Task: estimate the r2SCAN meta-GGA result for ZrAl3-type Pd3Tl (I4/mmm).
Answer: cell parameter a 4.139 angstrom and lattice parameter c 15.440 angstrom
As measured, it has a = 4.117, c = 15.274 Å (D023).

Q: What does DFT-LDA give for lutetium-doped AlN, hexagonal BN-like polymorph with planarity enforced, 33.3% cation-site doping (lattice-matched in plane to wurtzite (0001), biaxially strained by +1%, one SQS supercell (Al32Lu16N48)) (remark: not checked against measurements)?
A: The a-axis lattice constant is 3.323 angstrom and the lattice constant c is 4.553 angstrom.

Q: What does GGA-PBEsol give for Ca-doped polar orthorhombic (Pca2_1) ZrO2 with Ca on 3.12% of cation sites, compensating vacancies on 1.56% and uncompensated vacancies on 1.56% of the O sites (fully relaxed, single Zr31CaO62 SQS) (remark: not checked against measurements)?
A: The a-axis lattice constant is 5.254 angstrom, the lattice parameter b is 5.051 angstrom and the lattice constant c is 5.084 angstrom.

Q: What does r2SCAN meta-GGA give for NbRh (P2/m) (remark: the lattice has imaginary phonons at 295 K in one or more functionals)?
A: The cell parameter a is 4.867 angstrom, the b is 2.8379 angstrom and the lattice parameter c is 7.0245 angstrom.

Q: What does GGA-PBEsol give for wurtzite ZnO doped with 25% Be on the cation sites ((0001)-oriented film at -3% biaxial strain, single Zn36Be12O48 special quasirandom structure) (remark: not checked against measurements)?
A: The a-axis lattice constant is 2.999 angstrom and the lattice constant c is 5.145 angstrom.

Task: estimate the r2SCAN meta-GGA result for B20 CoSi (P2_13).
Answer: cell parameter a 4.382 angstrom
In experiments on it, a = 4.438 Å (cubic chiral CoSi (B20)).

Q: What does GGA-PBEsol give for oxygen-deficient ferroelectric o-phase ZrO2 (Pca2_1), uncompensated, O-site vacancy fraction 3.12% ((111) epilayer, biaxial strain ε_∥ = -2%, cell contents Zr32O62) (remark: not checked against measurements)?
A: The a-axis lattice constant is 5.204 angstrom, the lattice parameter b is 5.015 angstrom and the lattice constant c is 5.016 angstrom.

Task: estimate the GGA-PBEsol result for rock-salt MgO with 2 Sr for Mg in 16 formula units (one quasi-random cell, stress-free, space group Fmmm, pseudocubic axes a ≤ b ≤ c) (remark: not checked against measurements).
Answer: a-axis lattice constant 4.359 angstrom, b 4.359 angstrom, lattice parameter c 4.363 angstrom, V/Z 20.72 Å3 and largest cell-angle deviation Δθ_max from 90° 0.5 °

Task: estimate the DFT-LDA result for perovskite-type SrTiO3 ((110) film at +1% biaxial strain, space group Cc, pseudocubic axes a ≤ b) (remark: not checked against measurements).
Answer: a-axis lattice constant 3.858 angstrom, b 3.858 angstrom, lattice parameter c 3.892 angstrom, V/Z 57.94 Å3, mean angle subtended at a shared anion by adjacent octahedral cations 170.2 ° and largest cell-angle deviation Δθ_max from 90° 1.0 °

Task: estimate the DFT-LDA result for wurtzite-structure AlN with an overall cation-site In fraction of 16.7% and the dopants placed only in every other basal plane (no external stress, supercell composition Al40In8N48) (remark: not checked against measurements).
Answer: a-axis lattice constant 3.153 angstrom and lattice constant c 5.084 angstrom

Q: What does DFT-LDA give for polar orthorhombic (Pca21) ZrO2 with Sn on 18.8% of the cation sites (fully relaxed, single Zr26Sn6O64 SQS) (remark: not checked against measurements)?
A: The a-axis lattice constant is 5.228 angstrom, the lattice parameter b is 5.008 angstrom and the lattice constant c is 5.038 angstrom.

Task: estimate the DFT-LDA result for rutile TiO2 with 2 P for Ti and 2 N for O in 8 formula units (lowest arrangement found, stress-free, space group C2, the ideal rutile cell's axes a ≤ b) (remark: not checked against measurements; the rutile cell is partly reconstructed).
Answer: a-axis lattice constant 4.572 angstrom, b 4.572 angstrom, lattice parameter c 2.965 angstrom, V/Z 30.81 Å3 and largest cell-angle deviation Δθ_max from 90° 4.0 °

Task: estimate the r2SCAN meta-GGA result for wurtzite GaN doped with 8.33% La on the cation sites ((0001)-oriented film at 0% biaxial strain, single Ga44La4N48 special quasirandom structure) (remark: not checked against measurements).
Answer: a-axis lattice constant 3.256 angstrom and lattice constant c 5.260 angstrom

Task: estimate the GGA-PBEsol result for Al0.67Sc0.33N (wurtzite), Hf content 12.5% of cation sites, compensating cation vacancies 4.17% of cation sites (fully relaxed, single Al24Sc16Hf6N48 SQS) (remark: not checked against measurements).
Answer: a-axis lattice constant 3.404 angstrom and lattice constant c 4.709 angstrom

Q: What does GGA-PBEsol give for B2 NiAl (Pm-3m)?
A: The cell parameter a is 2.862 angstrom.
As measured, it has a = 2.882 Å (B2).

Q: What does r²SCAN+rVV10 give for sphalerite-structure AlN:Lu (50 at.% of cations) (fully relaxed, single Al24Lu24N48 SQS) (remark: not checked against measurements)?
A: The a-axis lattice constant is 4.725 angstrom.

Q: What does GGA-PBEsol give for zinc blende Al0.67Sc0.33N with Ti on 6.25% of the cation sites and compensating vacancies on 2.08% of the cation sites (stress-free, one quasi-random Al28Sc16Ti3N48 cell) (remark: not checked against measurements)?
A: The a-axis lattice constant is 4.553 angstrom.

Task: estimate the r²SCAN+rVV10 result for polar orthorhombic (Pca21) Hf0.5Zr0.5O2 with Sr on 3.12% of the cation sites and compensating vacancies on 1.56% of the O sites ((001) film at +2% biaxial strain, one quasi-random Zr16Hf15SrO63 cell) (remark: not checked against measurements).
Answer: a-axis lattice constant 5.367 angstrom, lattice parameter b 5.147 angstrom and lattice constant c 5.029 angstrom

Q: What does r²SCAN+rVV10 give for lanthanum-doped GaN, hexagonal BN-like polymorph with planarity enforced, 16.7% cation-site doping (lattice-matched in plane to wurtzite (0001), biaxially strained by +3%, one SQS supercell (Ga40La8N48)) (remark: not checked against measurements)?
A: The a-axis lattice constant is 3.412 angstrom and the lattice constant c is 5.101 angstrom.

Q: What does HSE06 hybrid DFT give for Ca-Hf co-doped wurtzite Al0.75Sc0.25N with 2.08% Ca and 2.08% Hf on the cation sites (fully relaxed, single Al34Sc12HfCaN48 SQS) (remark: not checked against measurements)?
A: The a-axis lattice constant is 3.245 angstrom and the lattice constant c is 5.018 angstrom.

Q: What does GGA-PBEsol give for sphalerite-structure GaN:Dy (16.7 at.% of cations) (fully relaxed, single Ga40Dy8N48 SQS) (remark: not checked against measurements)?
A: The a-axis lattice constant is 4.618 angstrom.

Q: What does DFT-LDA give for defective SrTiO3 in the perovskite structure with 1 Sr vacancy and 2 Ti-site Nb per 4 f.u. (lowest-energy configuration found, zero stress, space group C2, pseudocubic axes with a ≤ b ≤ c) (remark: not checked against measurements)?
A: The a-axis lattice constant is 3.863 angstrom, the b is 3.886 angstrom, the lattice parameter c is 3.909 angstrom, the V/Z is 58.69 Å3 and the mean angle subtended at a shared anion by adjacent octahedral cations is 168.6 °.

Q: What does r²SCAN+rVV10 give for cubic zinc-blende AlN with Hf substituted on 18.8% of the cation sites and 6.25% of the cation sites left vacant for charge compensation (fully relaxed, single Al36Hf9N48 SQS) (remark: not checked against measurements)?
A: The a-axis lattice constant is 4.456 angstrom.

Task: estimate the r²SCAN+rVV10 result for rock-salt MgO with 4 Be for Mg in 16 formula units (one quasi-random cell, (001) film at +2% biaxial strain, space group P1, pseudocubic axes a ≤ b) (remark: not checked against measurements).
Answer: a-axis lattice constant 4.225 angstrom, b 4.234 angstrom, lattice parameter c 4.121 angstrom, V/Z 18.41 Å3 and largest cell-angle deviation Δθ_max from 90° 1.5 °

Q: What does GGA-PBEsol give for vacancy-compensated Mg-doped Pca2₁ HfO2, Mg on 3.12% of cation sites and vacancies on 1.56% of O sites ((111)-oriented film at 0% biaxial strain, single Hf31MgO63 special quasirandom structure) (remark: not checked against measurements)?
A: The a-axis lattice constant is 5.223 angstrom, the lattice parameter b is 5.022 angstrom and the lattice constant c is 5.050 angstrom.

Q: What does r²SCAN+rVV10 give for a (001) superlattice of perovskite SrTiO3 and BaTiO3 (2 and 2 cation planes in turn, stress-free, space group Cm, pseudocubic axes a ≤ b) (remark: not checked against measurements)?
A: The a-axis lattice constant is 3.947 angstrom, the b is 3.947 angstrom, the lattice parameter c is 3.960 angstrom, the V/Z is 61.69 Å3, the mean angle subtended at a shared anion by adjacent octahedral cations is 173.9 ° and the largest cell-angle deviation Δθ_max from 90° is 0.1 °.

Task: estimate the r²SCAN+rVV10 result for sphalerite-structure AlN:Sc (20.8 at.% of cations) (fully relaxed, single Al38Sc10N48 SQS).
Answer: a-axis lattice constant 4.469 angstrom

Task: estimate the r²SCAN+rVV10 result for the 180° polarization domain wall on the (010) plane of orthorhombic Hf0.964Y0.018Nb0.018O2 (space group No. 29, Pca2_1) (opposite tetragonal pattern on the two sides, polar layers in registry, local Pbca structure, one random alloy configuration, 168-site supercell).
Answer: cell length a (monodomain) 5.234 angstrom, lattice constant b (of a single domain) 5.023 Å and c_single-domain 5.048 angstrom

Task: estimate the r²SCAN+rVV10 result for vacancy-compensated Mg-doped Pca2₁ Hf0.5Zr0.5O2, Mg on 3.12% of cation sites and vacancies on 1.56% of O sites ((111)-oriented film at +2% biaxial strain, single Zr16Hf15MgO63 special quasirandom structure) (remark: not checked against measurements).
Answer: a-axis lattice constant 5.290 angstrom, lattice parameter b 5.084 angstrom and lattice constant c 5.102 angstrom

Task: estimate the GGA-PBEsol result for layered hexagonal (held flat) AlN with Sc on 16.7% of the cation sites (clamped to the wurtzite phase's (0001) plane at +1% biaxial strain, one quasi-random Al40Sc8N48 cell) (remark: not checked against measurements).
Answer: a-axis lattice constant 3.219 angstrom and lattice constant c 4.388 angstrom

Task: estimate the DFT-LDA result for wz-Al0.75Sc0.25N alloyed with P at an anion fraction of 4.17% (fully relaxed, single Al36Sc12P2N46 SQS) (remark: not checked against measurements).
Answer: a-axis lattice constant 3.232 angstrom and lattice constant c 4.980 angstrom

Task: estimate the DFT-LDA result for TiO2:Y (rutile, 2 Y_Ti + 1 V_O in 8 f.u.) (most stable configuration found, (110)-oriented film, 0% in-plane biaxial strain, Imm2 symmetry, axes of the ideal rutile cell (a ≤ b)) (remark: not checked against measurements; for one orientation of the dopants).
Answer: a-axis lattice constant 4.704 angstrom, b 4.704 angstrom, lattice parameter c 3.105 angstrom, V/Z 34.18 Å3 and largest cell-angle deviation Δθ_max from 90° 5.9 °